DFT results

1. CuHg2GaSe4 [Cm]: r2SCAN volume per atom 26 Å3/atom
2. trigonal Ge2Si5C [P3m1, No. 156], pressurized to 12 GPa: PET-MAD-S 1.6 (machine-learned potential) volume per atom 16 Å3/atom
3. monoclinic InAsO4 [P21/c, No. 14]: SevenNet-l3i5 (machine-learned potential) volume per atom 11 Å3/atom
4. monoclinic Pd5Ag [C2/m, No. 12], -2% biaxial strain parallel to (001): PBEsol volume per atom 15 Å3/atom
5. rhombohedral Sr3Lu4O9 [R3, No. 146]: MACE-MPA-0 (machine-learned potential) volume per atom 15 Å3/atom
6. cubic KYbBr3 [Pm-3m, No. 221]: ωB97X volume per atom 36 Å3/atom
7. rhombohedral Ta3VCrN5 [R3m, No. 160]: PET-OMat-S (machine-learned potential) volume per atom 10 Å3/atom
8. C40 TiSi2 [P6222, No. 180], -2% biaxial strain parallel to (10-10): HSE06 volume per atom 13 Å3/atom [measured: unstrained TiSi2 (Fddd): volume = 14.14 Å³/atom (diffraction)]